Computed values

MACE-MPA-0 (machine-learned potential) predicts that BaSrRhO4 (space group I4mm) has a Voigt–Reuss–Hill shear modulus of 45.42 GPa, a polycrystalline Young's modulus (Hill) of 118.2 GPa, an elastic stiffness constant C11 of 166.5 GPa, an elastic stiffness constant C12 of 66.72 GPa, an elastic stiffness constant C13 of 61.47 GPa and an elastic stiffness constant C33 of 182.2 GPa. PET-OMAD-S+D3(BJ) (machine-learned potential) gives InGaP2 (space group P-4m2) (on the lattice of InGaAs2) a Voigt–Reuss–Hill shear modulus of 33.63 GPa, a polycrystalline Young's modulus (Hill) of 80.55 GPa, an elastic stiffness constant C11 of 95.68 GPa, an elastic stiffness constant C12 of 8.74 GPa, an elastic stiffness constant C13 of 27.80 GPa and an elastic stiffness constant C33 of 79.55 GPa. MACE-MPA-0 (machine-learned potential) predicts that ScInC3N6 (space group R3c) has a Voigt–Reuss–Hill shear modulus of 28.31 GPa, a polycrystalline Young's modulus (Hill) of 75.52 GPa, an elastic stiffness constant C11 of 78.18 GPa, an elastic stiffness constant C12 of 43.56 GPa, an elastic stiffness constant C13 of 64.93 GPa and an elastic stiffness constant C33 of 313.8 GPa. PET-OMat-S (machine-learned potential) predicts that Co3Cu (space group P4/mmm) has a Voigt–Reuss–Hill shear modulus of 80.13 GPa, a polycrystalline Young's modulus (Hill) of 207.8 GPa, an elastic stiffness constant C11 of 308.6 GPa, an elastic stiffness constant C12 of 72.80 GPa, an elastic stiffness constant C13 of 138.9 GPa and an elastic stiffness constant C33 of 218.6 GPa. GFN1-xTB (tight binding) gives SnGe7Si4 (space group P3m1) a Voigt–Reuss–Hill shear modulus of 26.49 GPa, a polycrystalline Young's modulus (Hill) of 70.52 GPa, an elastic stiffness constant C11 of 103.2 GPa, an elastic stiffness constant C12 of 56.96 GPa, an elastic stiffness constant C13 of 42.85 GPa and an elastic stiffness constant C33 of 136.0 GPa. MACE-MPA-0 (machine-learned potential) gives Mn2Zn2N (space group Cmmm) (remark: not the ground state) a Voigt–Reuss–Hill shear modulus of 37.48 GPa and a polycrystalline Young's modulus (Hill) of 98.49 GPa. MACE-MPA-0 (machine-learned potential) gives NbGe2 (space group Pnma) a Voigt–Reuss–Hill shear modulus of 96.47 GPa and a polycrystalline Young's modulus (Hill) of 241.6 GPa. GFN1-xTB (tight binding) predicts that Bi5SbSe4Te5 (space group Cm) has a Voigt–Reuss–Hill shear modulus of 9.39 GPa and a polycrystalline Young's modulus (Hill) of 26.07 GPa. PET-OMAD-S (machine-learned potential) predicts that Ag2CuSn (space group Pmm2) has a Voigt–Reuss–Hill shear modulus of 32.43 GPa, a polycrystalline Young's modulus (Hill) of 87.93 GPa, a ν_H of 0.356, a longitudinal wave speed c_L in a polycrystal of 3.832 km s⁻¹, a transverse acoustic velocity v_T in polycrystalline form of 1.813 km s⁻¹ and an elastic Debye temperature θ_D of 237.4 K. In experiments on NaI (Fm-3m), the shear modulus is 8.56 GPa (rock salt, single crystal, 298 K, Hill average of single-crystal constants, ultrasonic pulse), the Young's modulus is 21.85 GPa (NaCl structure, polycrystal, 298 K, Voigt-Reuss-Hill average of single-crystal constants, from single-crystal elastic constants), the C11 is 30.35 GPa (single crystal), the C12 is 9.12 GPa (cubic, single crystal), the C44 is 7.3 GPa (NaCl type, single crystal, 298 K) and the Poisson's ratio is 0.28 (single crystal, 300 K, isotropic average of handbook single-crystal elastic constants). PET-OMAD-S+D3(BJ) (machine-learned potential) gives rock-salt NaI a Voigt–Reuss–Hill shear modulus of 10.93 GPa, a polycrystalline Young's modulus (Hill) of 27.74 GPa, an elastic stiffness constant C11 of 47.01 GPa, an elastic stiffness constant C12 of 6.47 GPa, an elastic stiffness constant C44 of 7.04 GPa and a ν_H of 0.269. PET-OMat-S (machine-learned potential) gives La2CoIn5Ga5 (space group I-4m2) a Voigt–Reuss–Hill shear modulus of 9.66 GPa, a polycrystalline Young's modulus (Hill) of 26.94 GPa, an elastic stiffness constant C11 of 78.71 GPa, an elastic stiffness constant C12 of 34.02 GPa, an elastic stiffness constant C13 of 22.97 GPa and an elastic stiffness constant C33 of 68.37 GPa. PET-OMat-S (machine-learned potential) predicts that NbMoN2 (space group P-6) has a Voigt–Reuss–Hill shear modulus of 110.4 GPa, a polycrystalline Young's modulus (Hill) of 294.4 GPa, an elastic stiffness constant C11 of 417.1 GPa, an elastic stiffness constant C12 of 254.2 GPa, an elastic stiffness constant C13 of 191.9 GPa and an elastic stiffness constant C33 of 556.6 GPa. SevenNet-0 (machine-learned potential) predicts that HfTi2N3 (space group I4/mmm) has a Voigt–Reuss–Hill shear modulus of 122.8 GPa, a polycrystalline Young's modulus (Hill) of 322.7 GPa, an elastic stiffness constant C11 of 473.2 GPa, an elastic stiffness constant C12 of 302.4 GPa, an elastic stiffness constant C13 of 133.0 GPa and an elastic stiffness constant C33 of 521.9 GPa. PET-OMat-S (machine-learned potential) gives Pd5NiTe6 (space group P-3m1) a Voigt–Reuss–Hill shear modulus of 21.18 GPa, a polycrystalline Young's modulus (Hill) of 58.94 GPa, an elastic stiffness constant C11 of 121.6 GPa, an elastic stiffness constant C12 of 83.46 GPa, an elastic stiffness constant C13 of 68.19 GPa and an elastic stiffness constant C33 of 128.9 GPa. MACE-MPA-0 (machine-learned potential) predicts that Ba2SrSn3O9 (space group Cmmm) has a Voigt–Reuss–Hill shear modulus of 82.65 GPa, a polycrystalline Young's modulus (Hill) of 205.8 GPa, a ν_H of 0.245, a longitudinal wave speed c_L in a polycrystal of 6.072 km s⁻¹, a transverse acoustic velocity v_T in polycrystalline form of 3.529 km s⁻¹ and an elastic Debye temperature θ_D of 479.3 K. rigid-ion Morse (force field) predicts that Ba2ZrSnO6 (space group P4/mmm) has a Voigt–Reuss–Hill shear modulus of 99.07 GPa, a polycrystalline Young's modulus (Hill) of 248.2 GPa, a ν_H of 0.252, a longitudinal wave speed c_L in a polycrystal of 6.691 km s⁻¹, a transverse acoustic velocity v_T in polycrystalline form of 3.851 km s⁻¹ and an elastic Debye temperature θ_D of 523.0 K. PET-OMat-S (machine-learned potential) predicts that ordered MnSe0.5Te0.5 (space group Cm) (remark: doubtful) has a Voigt–Reuss–Hill shear modulus of 11.58 GPa, a polycrystalline Young's modulus (Hill) of 31.35 GPa, a ν_H of 0.354, a longitudinal wave speed c_L in a polycrystal of 3.358 km s⁻¹, a transverse acoustic velocity v_T in polycrystalline form of 1.596 km s⁻¹ and an elastic Debye temperature θ_D of 174.2 K. MACE-MPA-0 (machine-learned potential) gives BaCaNb2O6 (space group Fm-3m) a Voigt–Reuss–Hill shear modulus of 68.74 GPa, a polycrystalline Young's modulus (Hill) of 181.7 GPa, an elastic stiffness constant C11 of 325.9 GPa, an elastic stiffness constant C12 of 91.73 GPa, an elastic stiffness constant C44 of 47.39 GPa and a ν_H of 0.322. As measured, C (diamond, Fd-3m) has a shear modulus of 532.6 GPa (single crystal, GHz-ultrasonic interferometry) and a Young's modulus of 1000 GPa (type IIa). GFN1-xTB (tight binding) gives body-centered tetragonal C a Voigt–Reuss–Hill shear modulus of 429.7 GPa, a polycrystalline Young's modulus (Hill) of 999.0 GPa, an elastic stiffness constant C11 of 1035 GPa, an elastic stiffness constant C12 of 230.6 GPa, an elastic stiffness constant C13 of 168.9 GPa and an elastic stiffness constant C33 of 1239 GPa. PET-OMat-S (machine-learned potential) predicts that ScSi3 (space group Pm-3m) has a Voigt–Reuss–Hill shear modulus of 27.97 GPa, a polycrystalline Young's modulus (Hill) of 74.45 GPa, an elastic stiffness constant C11 of 95.79 GPa, an elastic stiffness constant C12 of 62.20 GPa, an elastic stiffness constant C44 of 39.36 GPa and a ν_H of 0.331. EAM (force field) gives PdFe3 (space group Fm-3m) a Voigt–Reuss–Hill shear modulus of 66.50 GPa, a polycrystalline Young's modulus (Hill) of 177.9 GPa, an elastic stiffness constant C11 of 230.6 GPa, an elastic stiffness constant C12 of 158.6 GPa and an elastic stiffness constant C44 of 100.2 GPa. PET-OMAD-S (machine-learned potential) gives ordered In0.5Al0.5N (space group P3m1) a Voigt–Reuss–Hill shear modulus of 70.64 GPa, a polycrystalline Young's modulus (Hill) of 184.6 GPa, an elastic stiffness constant C11 of 252.6 GPa, an elastic stiffness constant C12 of 115.1 GPa, an elastic stiffness constant C13 of 94.34 GPa and an elastic stiffness constant C33 of 325.2 GPa. Experiment gives SnO2 (P42/mnm) a Young's modulus of 263 GPa (298 K). Experiment gives SnO2 (rutile, P42/mnm) a shear modulus of 101.67 GPa (298 K, Hill average from single-crystal constants, ultrasonic pulse). PBE gives SnO2 (space group Fd-3m) a Voigt–Reuss–Hill shear modulus of 14.33 GPa, a polycrystalline Young's modulus (Hill) of 40.42 GPa, an elastic stiffness constant C11 of 84.26 GPa, an elastic stiffness constant C12 of 70.93 GPa and an elastic stiffness constant C44 of 23.76 GPa. LDA predicts that Mg2PBr (space group R3m) (in the Mg2AsBr lattice) has a Voigt–Reuss–Hill shear modulus of 11.45 GPa, a polycrystalline Young's modulus (Hill) of 30.02 GPa, an elastic stiffness constant C11 of 58.06 GPa, an elastic stiffness constant C12 of 27.28 GPa and an elastic stiffness constant C13 of 12.80 GPa.